First-principles data

Q: What does r2SCAN+D3(BJ) give for trigonal TaSn<sub>2</sub>Pt<sub>2</sub>Se<sub>10</sub> (P-3m1, no. 164) (+1.6% uniaxial strain along [1-100], other dimensions held)?
A: The near-Fermi-level density of states (DOS, window half-width ≈ 0.4 eV) is 0.204 states/eV per atom, the energy relative to the unstrained structure is 2.575 meV per atom and the σ (uniaxial, tension positive) is 2.117 GPa.

As measured, CoSi2 (Fm-3m) has a formation enthalpy of -98.7 kJ/mol (powder, 298 K, Knudsen effusion mass spectrometry).
Q: What does revTPSS give for orthorhombic CoSi<sub>2</sub> (Pnnm, no. 58) (remark: doubtful: it includes the strain energy of another functional's geometry)?
A: The heat of formation is -0.29 eV/atom.